Calculated properties

## F6 Li1 Sc1 Sr1 (P312, #149)
r²SCAN results
formation energy: -4.00 eV/atom

## ζ-V$_4$C$_3$
GGA-PBE results
formation energy: -0.49 eV/atom

## In4 O7 Tl2 (P$\bar{3}$, #147)
r²SCAN+rVV10 results
formation energy: -1.55 eV/atom

## Al3 Cs4 F13 (P4/mmm, #123)
r²SCAN results
formation energy: -3.56 eV/atom

## Al1 B2 V5 (I4/mcm, #140)
r²SCAN results
formation energy: -0.49 eV/atom

## Cr1 O6 V1 W1 (P4$_2$nm, #102)
r²SCAN+rVV10 results
formation energy: -2.52 eV/atom

## La1 O6 Pd3 (C2/m, #12)
r²SCAN results
formation energy: -1.17 eV/atom

## Cu1 Gd2 Ge2 Ni1 (Pmc2$_1$, #26)
r²SCAN results
formation energy: -0.73 eV/atom

## Cl1 N1 O3 (P2$_1$, #4)
r²SCAN+D4 results
formation energy: -0.11 eV/atom

## MnThI6 (R3)
r²SCAN+U+rVV10 results
formation energy: -1.18 eV/atom

## Br1 F4 Rb2 Y1 (P4/mmm, #123)
r²SCAN+rVV10 results
formation energy: -3.51 eV/atom

## Cs1 Cu1 Na1 Se3 (P$\bar{6}$2m, #189)
r²SCAN results
formation energy: -0.64 eV/atom

## Ba3 Ir1 N3 Si3 (P6$_3$/m, #176)
DFT-LDA results
formation energy: -0.60 eV/atom

## Ba1 Li3 Mg1 (I4mm, #107)
r²SCAN results
formation energy: 0.04 eV/atom

## Al1 Mg2 O6 Ta1 (R3, #146)
GGA-PBE results
formation energy: -2.84 eV/atom

## BaCoO3 (C2/c)
r²SCAN+U results
formation energy: -1.96 eV/atom

## Ba3 Cr1 Fe4 O12 (R3, #146)
r²SCAN+U results
formation energy: -2.24 eV/atom

## CoB (P6/mmm)
r²SCAN results
formation energy: 0.00 eV/atom

## Cs3 Cu3 Sb2 (R$\bar{3}$m, #166)
HSE results
formation energy: -0.32 eV/atom

## Cu1 Ge1 Y1 (P6$_3$/mmc, #194)
r²SCAN results
formation energy: -0.77 eV/atom

## η-Ta$_2$N$_3$
GGA-PBE results
formation energy: -1.02 eV/atom

## LaBe3As3 (P63/mmc)
r²SCAN+rVV10 results
formation energy: -0.58 eV/atom

## KTl2AlF6 (Fm-3m)
HSE results
formation energy: -2.84 eV/atom

## Ag1 Li3 S2 (I$\bar{4}$2d, #122)
r²SCANh results
formation energy: -1.18 eV/atom

## Hg2 O12 Ti5 (C2, #5)
GGA-PBE results
formation energy: -2.36 eV/atom

## Tl4HgSeS2 (C2/m)
r²SCAN+rVV10 results
formation energy: -0.34 eV/atom

## C3 F6 Li1 O6 P1 (R$\bar{3}$, #148)
r²SCAN results
formation energy: -2.08 eV/atom

## Sr2CoGaO5 (P1)
r²SCAN+U results
formation energy: -2.38 eV/atom

## YbOs2Si (Cmcm)
r²SCAN results
formation energy: -0.26 eV/atom

## Fe1 Ni1 O4 Si1 (Imma, #74)
r²SCAN results
formation energy: -1.98 eV/atom

## C2 Li2 O4 (C2/m, #12)
r²SCAN results
formation energy: -1.70 eV/atom
experiment: C2 Li2 O4 (P21/c): formation enthalpy = -1375 kJ/mol (powder, 298.15 K, solution calorimetry)

## CrVO4-type InPO$_4$ (Cmcm, #63)
r²SCAN+rVV10 results
formation energy: -2.30 eV/atom